PET-OMat-S+D3(BJ) (machine-learned potential) gives double perovskite Ba2YNbO6 (+0.75% uniaxial strain along [111]) an average volume per atom of 15.4 Å3/atom. Experiment gives unstrained Ba2YNbO6 (Fm-3m) a volume of 14.99 Å³/atom (diffraction).

PBEsol gives Cs2BiSbO4 (P1) a CBM effective mass of 0.92 m_e.

PBE predicts that Y2ScInN4 (P2/m) (-1.5% biaxial strain in the (010) plane) has a theoretical E_g^dir of 0.719 eV.

bond-order (force field) gives ordered CdSe0.25Te0.75 (P3m1) (-1% biaxial strain in the (0001) plane) a lowest zone-center optical phonon frequency (negative if imaginary) of 33.65 cm-1.

r2SCAN gives ZrVCSi (R3m) a formation energy from the elements of -0.53 eV atom⁻¹.

PBE gives SnSb7 (R3m) a theoretical electronic band gap of 0.00 eV.

PBE gives Zn2MgWO6 (I4/m) (remark: without LO-TO splitting) a highest Γ-point phonon frequency of 959 cm-1.

PBEsol gives CuAlO2 (R-3m) (on the lattice of CuRhO2) a static ε_r of 11.0. In the lab, unstrained CuAlO2 (R-3m) shows a static permittivity of 5.5 (single crystal, along c, polarized infrared reflectance).

vdW-DF-cx predicts that ZrN (Fm-3m) (on the lattice of TiN) has an electronic density of states near the Fermi level (within about 0.2 eV) of 0.256 states/eV per atom, a ⟨v_F⟩ of 12.39 10⁵ m/s, a shear modulus (VRH average) of 255.0 GPa, a Young's modulus (Voigt–Reuss–Hill average) of 675.7 GPa, an elastic tensor component C11 of 1465 GPa and an elastic tensor component C12 of 231.6 GPa. Experiment gives unstrained ZrN (NaCl type, Fm-3m) a shear modulus of 159 GPa. Experiment gives unstrained ZrN (fcc, Fm-3m) a Young's modulus of 510 GPa.

WC gives TiSiO4 (P2) (+1.5% shear strain between [100] and [001]) a theoretical electronic band gap of 3.98 eV.

PBEsol gives ZrPtPd2Si4 (Pm) (at 8 GPa) an average volume per atom of 14.5 Å3/atom.

MACE-MPA-0 (machine-learned potential) predicts that Ga2Al3BAs6 (P3m1) (+0.75% shear strain between [11-20] and [1-100]) has an elastic strain energy of 0.121 meV atom⁻¹ and a shear stress τ of 0.230 GPa.

r2SCAN predicts that TlMn4SbO9 (C2/m) has a magnetic moment of 0.93 μB per atom.

PET-MAD-S 1.6 (machine-learned potential) predicts that GeSiCSn (Pmm2) (remark: doubtful: it relaxed to a cell whose proportions differ from the given one's by over 8%) has a formation energy from the elements of 0.45 eV atom⁻¹.

LDA predicts that Ta5NbC6 (P-6) (at 6 GPa) has an electronic density of states near the Fermi level (within about 0.4 eV) of 0.513 states/eV per atom.

PBE gives Cd2TiGeO6 (R3) (on the lattice of Mg2TiGeO6) a static ε_r of 12.9.

SevenNet-0 (machine-learned potential) gives alpha-Co (P63/mmc) (+3.6% biaxial strain in the (0001) plane) (remark: without LO-TO splitting) a highest Γ-point phonon frequency of 277 cm-1.

PBE gives ScIn2GaN4 (P3m1) a lowest zone-center optical phonon frequency (negative if imaginary) of 64.19 cm-1.

r2SCAN predicts that ThPb (R-3m) has a formation energy from the elements of -0.28 eV atom⁻¹.

PBE predicts that tetragonal SrZrO3 (+1.6% uniaxial strain along [001]) has a mean strain normal to the load axis of -0.434 %.

PET-OMat-S (machine-learned potential) predicts that Cu4InBi (F-43m) has a formation energy from the elements of 0.09 eV atom⁻¹.

SevenNet-0 (machine-learned potential) predicts that Mg5ZnO6 (C2/m) (-1% biaxial strain in the (001) plane) has an elastic strain energy of 1.867 meV atom⁻¹ and a ⟨σ_∥⟩ (tension positive) of -3.121 GPa.

PBEsol gives Fe3Co8Pd (P2/m) a unit-cell edge length a of 5.001 Å, a b-axis length of 3.514 Å, a unit cell dimension c of 7.903 Å, a mass per unit volume of 9.392 g/cm^3, a mean nearest-neighbour (NN) spacing of 2.439 Å and a β (conventional cell) of 108.4 deg.

PBEsol predicts that In3Ga2AlN6 (P3m1) (+3% uniaxial strain along [11-20], other dimensions held) has a mean nearest-neighbour (NN) spacing of 2.017 Å, a smallest first-neighbour distance of gallium of 1.940 Å and a maximum first-shell Ga–neighbour separation r_max of 2.054 Å.